First-principles data

compound, space group, system, method, result, expt.
Cu3Au-type CdPt3, -, "neutral Cd-site vacancy, periodic cell with 32 atoms", r²SCAN, density of states within about 0.4 eV of the Fermi energy 0.797 states/eV per atom, -
O'3-NaNiO2, C2/m, -, RPBE, density of states within about 0.4 eV of the Fermi energy 0.269 states/eV per atom; spin polarization near E_F 81.30 %; largest atomic spin magnetic moment 0.743 μ_B, "ordered moment 1 μB (monoclinic Jahn-Teller distorted layered structure, powder, for Ni, neutron diffraction)"
Si4C3Ge, Amm2, "neutral Ge-on-Si antisite (next to 2 C), 32-atom cell", r²SCAN, density of states within about 0.4 eV of the Fermi energy 0.095 states/eV per atom, -
VSSe, P63mc, "P substituting for S, 1 in 8", LDA, density of states within about 0.4 eV of the Fermi energy 0.646 states/eV per atom, -